Task: estimate the r2SCAN result for ZrPtPd₂ (P4/mmm).
Answer: mean atomic volume 16 Å3/atom

Task: estimate the r2SCAN result for Ti₂Ta₃ (C2/m) (remark: without LO-TO splitting).
Answer: highest-frequency Γ mode without LO–TO splitting 218 cm^-1

Q: What does rVV10 give for Cu₂SnBr₆ (R3̄)?
A: The VRH shear modulus G is 8.91 GPa, the VRH-averaged elastic modulus E is 23.37 GPa, the second-order elastic constant C11 is 45.96 GPa, the second-order elastic constant C12 is 19.43 GPa, the second-order elastic constant C13 is 9.43 GPa and the second-order elastic constant C33 is 27.21 GPa.

Q: What does r2SCAN give for PbZn₃TeSSe₂ (Cm)?
A: The frequency of the highest optical mode at Γ in the computed cell is 274.0 cm^-1.

Task: estimate the SOGGA result for RbYS₂ (P6₃/mmc).
Answer: mean atomic volume 26 Å3/atom
Experimentally, RbYS2 (R-3m) has a volume of 26.95 Å³/atom (302 K, diffraction).

Q: What does vdW-DF-cx give for VCr₃ (Fm3̄m) (remark: doubtful: it includes the strain energy of another functional's geometry)?
A: The formation energy per atom is -0.1 eV per atom.

Q: What does PBEsol give for SnGePAs (R3m) (on the lattice of ZnGePAs)?
A: The product of resistivity and electron mean free path in the ab plane is 8.953 10⁻¹⁶ Ω m² and the product of resistivity and electron mean free path along the c direction is 9.535 10⁻¹⁶ Ω m².

Task: estimate the r2SCAN result for BaCaScNbO₆ (F4̄3m).
Answer: electron effective mass m* 0.64 m₀

Task: estimate the LDA+SOC result for NiRh2 (Immm) (on the lattice of IrRh2).
Answer: net magnetization 0.0 μB per atom

Q: What does HSE12s give for RbNaLiAs (R3m)?
A: The calculated band gap is 0.4 eV.

Q: What does HSE06 give for AgZn₂GaSe₄ (I4̄2m) (+1.2% uniaxial strain along [110])?
A: The calculated minimum vertical band gap is 1.752 eV, the strain energy per atom is 0.713 meV per atom and the σ (uniaxial, tension positive) is 0.790 GPa.

Task: estimate the PBEsol result for PtPdCo₂ (Cmmm).
Answer: mean atomic volume 13 Å3/atom